Computed values

- rhombohedral RbIn2TiCl6 (space group R3), +1.5% biaxial (0001) strain at constant perpendicular cell length: r²SCAN density of states within about 0.2 eV of the Fermi level 0.509 states/eV per atom, spin polarisation near the Fermi level 100 %, largest spin moment on one atom 0.816 μB
- monoclinic As2Se3 (space group C2/m), uniaxial strain ε = -1% along [010]: rev-vdW-DF2 energy relative to the unstrained cell 0.663 meV/atom, uniaxial stress, positive in tension -0.868 GPa
- trigonal ordered SnMoS1.5Se2.5 (space group P3m1): HSE06 (remark: doubtful: it includes the strain energy of another functional's geometry) energy of formation -0.3 eV/atom
- orthorhombic Hf2Ir3Ni3 (space group Pmmm), +1.5% biaxial (010) strain at constant perpendicular cell length: GGA-PBEsol density of states within about 0.2 eV of the Fermi level 0.879 states/eV per atom, energy relative to the unstrained cell 10.19 meV/atom, mean in-plane stress, positive in tension 7.691 GPa
- orthorhombic ordered Sc0.2Al0.8N (space group Immm), (001)-plane biaxial strain: -3.6%: r²SCAN longest distance from Al to its first shell of neighbours 2.089 Å, strain normal to the (001) plane 1.405 %
- tetragonal Ta2Cr3 (space group I4/mmm): WC density of states within about 0.2 eV of the Fermi level 0.705 states/eV per atom
- monoclinic CaTiN2O8 (space group C2/m): MACE-MPA-0 (machine-learned potential) energy of formation -1.3 eV/atom
- HgZn3Se3Te (space group P3m1): PET-OMat-S (machine-learned potential) volume 27 Å³/atom
- monoclinic ordered Sn1.5Si1.5N4 (space group Pm): HSE06 calculated smallest direct gap 3.054 eV
- InGa4N2As3 (space group R3m): GGA-PBEsol energy of formation 0.0 eV/atom
- hexagonal Nb2RuAg3 (space group P63/mmc): PET-OMat-S (machine-learned potential) elastic constant C44 37.65 GPa, Poisson's ratio (Hill average) 0.372, longitudinal speed of sound in a polycrystal 4.525 km/s, transverse speed of sound in a polycrystal 2.042 km/s, elastic Debye temperature 264.3 K
- hexagonal In4SiC4 (space group P63mc): r²SCAN energy of formation 0.8 eV/atom
- tetragonal Sr3Fe2O4Cl2 (space group I4/mmm): r2SCAN+rVV10 net moment 0.7 μB/atom
- monoclinic BePb2SnTe4 (space group P2/m): MACE-MPA-0 (machine-learned potential) energy of formation -0.2 eV/atom
- Mg3CdZn2Se6 (space group Cm): PET-MAD-S 1.6 (machine-learned potential) volume 26 Å³/atom
- tetragonal CoCuAl3 (space group I4mm), fixed RuCuAl3 cell: WC net moment 0.1 μB/atom
- monoclinic Ti4PtS10 (space group C2/m), (001)-plane biaxial strain: +1%: r2SCAN+rVV10 longest distance from Ti to its first shell of neighbours 2.442 Å, strain normal to the (001) plane -0.680 %
- cubic TaCoPtAl (space group F-43m): r2SCAN-L net moment 0.4 μB/atom
- ω-Ti, +3.6% [11-20]/[1-100] shear strain: HSE06 density of states within about 0.2 eV of the Fermi level 0.467 states/eV per atom, mean Fermi velocity 2.281 10⁵ m/s, energy relative to the unstrained cell 4.843 meV/atom, shear stress 2.587 GPa
- triclinic C6H12N2O8 (space group P-1), at 4 GPa: r2SCAN+D3(BJ)-ATM calculated smallest direct gap 4.382 eV
- TiNb2MoS8 (space group Imm2), at 1.5 GPa: r2SCAN+D3(BJ) volume 18 Å³/atom
- triclinic C24H18N6 (space group P-1): HSE06+D3 lattice constant a 6.908 Å, lattice constant b 8.559 Å, lattice constant c 9.521 Å, density 1.357 g/cm³, mean distance to the nearest neighbour 1.153 Å, shortest distance from H to its first shell of neighbours 1.019 Å; vs observed: a = 6.899, b = 8.655, c = 9.67 Å (single crystal, 298 K, single-crystal X-ray diffraction, on the paper's own axes)
- Fe9CoPt2 (space group C2/m), +4.5% biaxial strain in the (001) plane, other dimensions held: SevenNet-l3i5 (machine-learned potential) energy relative to the unstrained cell 57.55 meV/atom, mean in-plane stress, positive in tension 14.48 GPa
- cubic MgIrNiGa (space group F-43m): r²SCAN volume 13 Å³/atom
- Y3AgCd2 (space group P-3m1): rev-vdW-DF2 (remark: doubtful: it includes the strain energy of another functional's geometry) energy of formation -0.4 eV/atom
- Zr2Ti2B3 (space group C2/m), on the lattice of Zr2Ti2C3: r²SCAN calculated band gap 0.0 eV
- rhombohedral Bi2AsS (space group R-3m): GGA-PBEsol density of states within about 0.2 eV of the Fermi level 0.457 states/eV per atom, mean Fermi velocity 8.809 10⁵ m/s
- delta-Ni2Si, (100)-plane biaxial strain: -0.75%: mBEEF density of states within about 0.4 eV of the Fermi level 0.379 states/eV per atom
- tetragonal ZrNH (space group P42/mmc): SevenNet-l3i5 (machine-learned potential) volume 11 Å³/atom
- cubic VAu (space group Pm-3m): GGA-PBEsol volume 16 Å³/atom
- Co5Pd2 (space group C2/m): WC density of states within about 0.2 eV of the Fermi level 0.964 states/eV per atom, spin polarisation near the Fermi level -73.35 %, largest spin moment on one atom 1.756 μB
- trigonal RbMgCrCl6 (space group P312), in the ferromagnetic phase: GGA-PBEsol net moment 0.3 μB/atom